First-principles data

| compound | space group | system | functional | remark | result | expt. |
|---|---|---|---|---|---|---|
| orthorhombic Pb<sub>3</sub>Zr<sub>2</sub>TiO<sub>9</sub> | Amm2 | at 2 GPa | PBE0 | - | theoretical energy band gap 4.65 eV | - |
| orthorhombic Ta<sub>3</sub>WMo<sub>2</sub> | Amm2 | -2.25% uniaxial strain along [010], other dimensions held | DFT (r2SCAN) | - | density of states within about 0.2 eV of the Fermi energy 0.678 states/eV per atom; E<sub>strain</sub> 9.574 meV per atom; axial stress under uniaxial loading (tensile positive) -7.970 GPa | - |
| Hf4ZnSn | C2/m | -3% biaxial strain in the (001) plane | DFT (PBEsol) | - | a-axis lattice constant 10.31 Å; b-axis length 3.537 Å; lattice parameter c 6.850 Å; volumetric mass density 12.58 g cm⁻³; average distance from each atom to its closest neighbor 2.884 Å; minimum first-shell distance around Sn 2.982 Å | - |
| Al5PSb4 | R3m | - | PET-OMat-S (machine-learned potential) | without LO-TO splitting | ω<sub>max</sub>(Γ) 410 1/cm | - |
| NaSnSb | P4/nmm | - | DFT (PBEsol) | - | volumetric mass density 4.507 g cm⁻³; average distance from each atom to its closest neighbor 3.060 Å; a-axis lattice constant 5.417 Å; lattice parameter c 6.616 Å; mean Sn-site bond distance (CN = 4) 3.032 Å | - |
| orthorhombic BaCuO<sub>2</sub> | Pmma | - | MACE-MPA-0 (machine-learned potential) | - | lowest zone-center optical phonon frequency (negative if imaginary) 89.11 1/cm | - |
| tetragonal HgZnSiSe<sub>2</sub>S<sub>2</sub> | P-4 | +1.5% biaxial strain in the (110) plane | DFT (PBEsol) | - | average electron effective mass 0.18 m0 | - |
| antifluorite Li<sub>2</sub>O | - | - | PET-MAD-S 1.6 (machine-learned potential) | - | volume per atom 8.0 Å³ per atom | volume 8.23 Å³/atom (diffraction) |
| monoclinic ordered Hf<sub>0.25</sub>Zr<sub>0.75</sub>O<sub>2</sub> | P2 | - | DFT (PBEsol) | - | volume per atom 12.2 Å³ per atom | - |
| HfNbO4 | P-4m2 | at 5 GPa | DFT (PBEsol) | - | theoretical energy band gap 0.00 eV | - |
| TlSe-type TlS | - | - | HSEsol | - | theoretical direct band gap 1.489 eV | TlS (α-NaFeO2 type, R-3m): optical gap 1.0 eV (normal conditions, approximate, optical absorption) |
| rhombohedral TiRuO<sub>3</sub> | R3c | - | DFT (PBEsol) | - | volume per atom 10.0 Å³ per atom | - |